Simulation summary

formula, space group, case, theory, remark, cell volume per atom [Å³/atom], measured
lime (CaO), -, -, MACE-MPA-0+D3(BJ) (machine-learned potential), -, 13.7, "volume 13.97 Å³/atom (293 K, diffraction)"
MoP, P-6m2, -, r²SCAN, -, 14.4, volume 14.35 Å³/atom (diffraction)
monoclinic KGaSe2, C2/c, -, LDA, doubtful: it relaxed to a cell whose proportions differ from the given one's by over 8%, 27.3, -
Mg2Al2S3Te2, P-3m1, at 1.5 GPa, r²SCAN+D4, -, 23.1, -
orthorhombic ZrTa3Ge2, Fmm2, -, r²SCAN+SOC, -, 17.4, -
Cd3In2GaAs3S3, Cm, -, r²SCAN, -, 25.9, -
tetragonal ScMnAsO, P4/nmm, -0.5% biaxial strain in the (001) plane, r²SCAN+rVV10, -, 14.8, -
trigonal Cd3BeS3Te, P3m1, -, PBEsol, -, 24.1, -
Na2CdTe2, P3m1, -, SOGGA, -, 29.4, -
orthorhombic Nb5In3, Cmmm, -, r²SCAN, -, 19.1, -
cubic Ag3SO4F, P-43m, -, rSCAN, -, 13.7, -
tetragonal CaZrIr2, P4/mmm, -, optB86b-vdW, -, 18.7, -
tetragonal YNbGe, P4/nmm, -, HSE06, -, 21.1, -
monoclinic GaIn2B2N5, Cm, -, PBEsol, -, 10.1, -
hexagonal MgZnO2, P-6m2, at 4.5 GPa, WC, -, 10.9, -
tetragonal BeS, P4/nmm, -, HSE06+D3, -, 16.0, -
Cs2TeBr4I2, I4/mmm, -, PBEsol, -, 38.5, -
ZrPtSe2Te2, P3m1, -, rVV10, -, 26.6, -
cubic AlIn3Te4, Pm-3m, -, r²SCAN, -, 29.0, -
cubic LiBeZrAu, F-43m, -, PET-MAD-S 1.6 (machine-learned potential), -, 15.4, -
geikielite (MgTiO3), R-3, -1.5% uniaxial strain along [0001], rigid-ion Morse (force field), -, 10.5, unstrained MgTiO3 (R-3): volume 10.25 Å³/atom (diffraction)
hexagonal Sn2PbSi, P-6m2, -, HSE06, -, 32.2, -
Cs2PoBrCl5, I4mm, -, LDA, -, 30.3, -
cubic Pd2AgZn, Fm-3m, at 12 GPa, r²SCAN, -, 14.1, -